Q: What does HSE06 give for Sr4RhTi3O12 in #12?
A: The electronic part of the relative permittivity (εel) is 5.94, the refractive index n is 2.44, the refractive index anisotropy (Δn) is 0.138, the below-bandgap Fresnel reflectance is 0.175 and the electronic polarizability is 35.4 Å³ per formula unit.

Task: estimate the r2SCAN and r2SCAN+rVV10 result for CuCdAlTe3 in #8.
Answer: electronic part of the relative permittivity (εel) 8.42, ε_ion 2.19, refractive index n 2.90, refractive index anisotropy (Δn) 0.075, below-bandgap Fresnel reflectance 0.238 and electronic polarizability 29.9 Å³ per formula unit

Task: estimate the r2SCAN and r2SCAN+rVV10 result for Ca(AsF6)2 in #115 (remark: has imaginary modes).
Answer: electronic part of the relative permittivity (εel) 1.93, refractive index n 1.39, refractive index anisotropy (Δn) 0.003, below-bandgap Fresnel reflectance 0.027, electronic polarizability 11.8 Å³ per formula unit and highest polar longitudinal optical phonon frequency 793 1/cm

Task: estimate the HSE06 result for Ba2Cu(BO3)2 in C2/m.
Answer: electronic part of the relative permittivity (εel) 3.22, refractive index n 1.79, refractive index anisotropy (Δn) 0.136, below-bandgap Fresnel reflectance 0.081 and electronic polarizability 15.2 Å³ per formula unit

Task: estimate the HSE06 result for Cs2MnSe2 in Ibam.
Answer: electronic part of the relative permittivity (εel) 3.95, refractive index n 1.99, refractive index anisotropy (Δn) 0.160, below-bandgap Fresnel reflectance 0.109 and electronic polarizability 21.1 Å³ per formula unit

Task: estimate the r2SCAN+U and HSE06 result for Al3CrO6 in #7.
Answer: electronic part of the relative permittivity (εel) 3.56, ε_ion 6.52, refractive index n 1.89, refractive index anisotropy (Δn) 0.026, below-bandgap Fresnel reflectance 0.094 and electronic polarizability 9.69 Å³ per formula unit

Task: estimate the r2SCAN+U and HSE06 result for Mn2SiO4 in Pnma.
Answer: electronic part of the relative permittivity (εel) 3.25, ε_ion 6.37, refractive index n 1.80, refractive index anisotropy (Δn) 0.041, below-bandgap Fresnel reflectance 0.082 and electronic polarizability 8.32 Å³ per formula unit
Experiment gives it a refractive index of 1.807 (tephroite, natural mineral) and a size of the birefringence of 0.0423 (at 589 nm, immersion).

Q: What does r2SCAN and r2SCAN+rVV10 give for LiSO3F in #12?
A: The electronic part of the relative permittivity (εel) is 2.12, the ε_ion is 1.88, the refractive index n is 1.46, the refractive index anisotropy (Δn) is 0.039, the below-bandgap Fresnel reflectance is 0.034 and the electronic polarizability is 4.74 Å³ per formula unit.

Task: estimate the r²SCAN result for CsAsOF4 in #14.
Answer: electronic part of the relative permittivity (εel) 2.18, ε_ion 2.99, refractive index n 1.48, refractive index anisotropy (Δn) 0.037, below-bandgap Fresnel reflectance 0.037 and electronic polarizability 7.98 Å³ per formula unit

Task: estimate the HSE06 result for La3CuGeS7 in #173.
Answer: electronic part of the relative permittivity (εel) 6.27, refractive index n 2.50, refractive index anisotropy (Δn) 0.042, below-bandgap Fresnel reflectance 0.184 and electronic polarizability 41.9 Å³ per formula unit

Task: estimate the r2SCAN and r2SCAN+rVV10 result for SrCaMgAs2 in #36.
Answer: electronic part of the relative permittivity (εel) 7.73, ε_ion 7.45, refractive index n 2.78, refractive index anisotropy (Δn) 0.015, below-bandgap Fresnel reflectance 0.222 and electronic polarizability 21.7 Å³ per formula unit

Task: estimate the r2SCAN and r2SCAN+rVV10 result for BiAs3S6 in P21/m (remark: has imaginary modes).
Answer: electronic part of the relative permittivity (εel) 12.1, refractive index n 3.48, refractive index anisotropy (Δn) 1.099, below-bandgap Fresnel reflectance 0.306, electronic polarizability 42.7 Å³ per formula unit and highest polar longitudinal optical phonon frequency 378 1/cm

Q: What does r2SCAN+U and HSE06 give for KMn(CO3)F in #188?
A: The electronic part of the relative permittivity (εel) is 2.40, the ε_ion is 4.14, the refractive index n is 1.55, the refractive index anisotropy (Δn) is 0.116, the below-bandgap Fresnel reflectance is 0.046 and the electronic polarizability is 7.28 Å³ per formula unit.

Task: estimate the r2SCAN and HSE06 result for LiEu2(CN2)Br3 in #227.
Answer: electronic part of the relative permittivity (εel) 3.69, ε_ion 8.51, refractive index n 1.92, refractive index anisotropy (Δn) 0.000, below-bandgap Fresnel reflectance 0.099 and electronic polarizability 21.5 Å³ per formula unit

Q: What does r²SCAN give for ilmenite-type KSbO3?
A: The electronic part of the relative permittivity (εel) is 3.02, the ε_ion is 4.06, the refractive index n is 1.74, the refractive index anisotropy (Δn) is 0.166, the below-bandgap Fresnel reflectance is 0.073 and the electronic polarizability is 7.40 Å³ per formula unit.

Task: estimate the r²SCAN result for Nd4O4Se3 in #38.
Answer: electronic part of the relative permittivity (εel) 7.30, ε_ion 13.8, refractive index n 2.70, refractive index anisotropy (Δn) 1.171, below-bandgap Fresnel reflectance 0.211 and electronic polarizability 35.7 Å³ per formula unit